Simulation summary

BaSm2MgO5 (P4/mbm, #127); r²SCAN; B0: 128 GPa
marcasite-type iron diphosphide (Pnnm, #58); r²SCAN; B0: 188 GPa
PaOs3B (Pm-3m, #221); r²SCAN; B0: 286 GPa
tetragonal yttrium oxyfluoride (P4/nmm, #129); r²SCAN; B0: 136 GPa
Nb3Ru2CuSn3 (Cc); r²SCAN; B0: 155 GPa
2H-aluminum phosphide; r²SCAN; B0: 90 GPa; vs lab value: AlP (F-43m): bulk modulus 95 GPa
zirconium nitride fluoride (P21/c, #14); r²SCAN; B0: 161 GPa
NdGaO3 (Pnma); r²SCAN; B0: 187 GPa; vs lab value: bulk modulus 190 GPa (77 K, ultrasonic elastic constants)
ThOSe (P4/nmm); r²SCAN; B0: 125 GPa
CoRhO3 (R-3, #148); r²SCAN; B0: 264 GPa
K2BeO2 (P21/c, #14); r²SCAN; B0: 43 GPa
BaHo2NiO5 (P4/mbm, #127); r²SCAN; B0: 162 GPa
β-copper(I) iodide (P63mc, #186); r²SCAN; B0: 43 GPa; vs lab value: CuI (F-43m): bulk modulus 36.6 GPa (powder, high-pressure neutron diffraction)
lithium hafnate (C2/c, #15); r²SCAN; B0: 114 GPa
ordered Ga0.5Al1.5O3 (Cm, #8); r²SCAN; B0: 199 GPa
CuGaAl (R-3m, #166); r²SCAN; B0: 101 GPa
Zn4P6ON12 (I-43m, #217); r²SCAN; B0: 169 GPa
Li2PtO3 (C2/m); r²SCAN; B0: 117 GPa
ScW4N6 (P-31m); r²SCAN; B0: 305 GPa
tantalum oxynitride (Pca21, #29); r²SCAN; B0: 284 GPa
DyBi3O6 (R-3, #148); r²SCAN; B0: 55 GPa
SrPd5 (P6/mmm, #191); r²SCAN; B0: 121 GPa
cesium auride (Fm-3m, #225); r²SCAN; B0: 10 GPa
BaTm2NiO5 (P4/mbm, #127); r²SCAN; B0: 166 GPa
AlTaO4 (P2/c); r²SCAN; B0: 231 GPa
chalcopyrite CuBS2; r²SCAN; B0: 123 GPa
Li2PdO3 (C2/m, #12); r²SCAN; B0: 117 GPa
rock-salt magnesium oxide; r²SCAN; B0: 167 GPa; vs lab value: bulk modulus 163 GPa (300 K, adiabatic)
La3CuTiS7 (P63, #173); r²SCAN; B0: 64 GPa
LiSrSF (P4/nmm, #129); r²SCAN; B0: 55 GPa
BaSi2P2ON6 (Pmn21, #31); r²SCAN; B0: 127 GPa
wurtzite silicon carbide; r²SCAN; B0: 228 GPa; vs lab value: SiC (phase not stated): bulk modulus 220 GPa (approximate)